DFT results

tetragonal Ta2MnPd9 (I4/mmm, No. 139), I4/mmm order with 56% unlike pairs
functional: DFT-PBEsol
net moment: 0.4 μB per atom

monoclinic Sc2CrMnCSi2 (Cm, No. 8), Cm order with 33% unlike pairs
functional: v2-sregTM
net moment: 0.1 μB per atom

BaFe4O7 (P63/m)
functional: DFT-r2SCAN
remark: not the ground state
net moment: 1.7 μB per atom

trigonal CrGaF6 (P3, No. 143)
functional: DFT-HSE06
net moment: 0.4 μB per atom

monoclinic Zr2CrWN4 (C2/m, No. 12)
functional: DFT (LDA)
net moment: 0.3 μB per atom

trigonal K2BaMnV2O8 (P-3m1, No. 164)
functional: HSE12
net moment: 0.4 μB per atom

RbVBr3 (P63/mmc), -0.75% uniaxial strain along [1-100]
functional: DFT (LDA)
net moment: 0.6 μB per atom

tetragonal LaNiO2 (P4/mmm, No. 123)
functional: WC
net moment: 0.0 μB per atom

orthorhombic UO2Br (Cmcm, No. 63), +2.4% uniaxial strain along [100], other dimensions held
functional: B3PW91
net moment: 0.2 μB per atom

trigonal Ni5Cu7 (P3m1, No. 156), at 1.5 GPa
functional: DFT-r2SCAN
net moment: 0.2 μB per atom

tetragonal Co4In3Ge (P4/mmm, No. 123), at 10 GPa
functional: DFT-PBEsol
remark: doubtful
net moment: 0.1 μB per atom

monoclinic Fe2CoMn3 (P2/m, No. 10)
functional: v2-sregTM
net moment: 0.0 μB per atom

hexagonal FeNi5 (P-62m, No. 189)
functional: DFT (LDA)
net moment: 0.9 μB per atom

thortveitite-type manganese(II) pyrovanadate, -2.4% biaxial strain in the (001) plane, other dimensions held
functional: DFT-PBEsol
remark: doubtful: it relaxed to a cell whose proportions differ from the given one's by over 8%
net moment: 0.9 μB per atom

tetragonal FeNi5Au2N2 (I4/mmm, No. 139)
functional: DFT-HSE06
net moment: 0.6 μB per atom

hexagonal Fe2Sn (P63/mmc, No. 194)
functional: DFT-HSE06
net moment: 1.8 μB per atom

trigonal TiVSTe3 (P3m1, No. 156)
functional: r²SCAN+rVV10
net moment: 0.2 μB per atom

hexagonal AgMnS2 (P63/mmc, No. 194)
functional: PBEsol+SOC
net moment: 0.5 μB per atom

orthorhombic NiPt (Pmma, No. 51)
functional: DFT-PBEsol
net moment: 0.5 μB per atom
observed: Ni0.5Pt0.5 (alloy, Fm-3m): saturation moment per atom 0.22 μB (average moment per atom)

orthorhombic AgFeSnSe4 (Imma, No. 74)
functional: DFT-HSE06
net moment: 0.1 μB per atom

tetragonal UNi2Ge2 (I4/mmm, No. 139)
functional: DFT-HSE06
net moment: 0.0 μB per atom

W2Ir3Co3 (P-6m2)
functional: DFT-PBEsol
net moment: 0.2 μB per atom

orthorhombic Co5Ni3 (Cmmm, No. 65), +0.75% uniaxial strain along [100]
functional: DFT-r2SCAN
net moment: 1.4 μB per atom

monoclinic Ca2MnBiO6 (C2/m, No. 12), -1.6% uniaxial strain along [010]
functional: DFT-HSE06
net moment: 0.4 μB per atom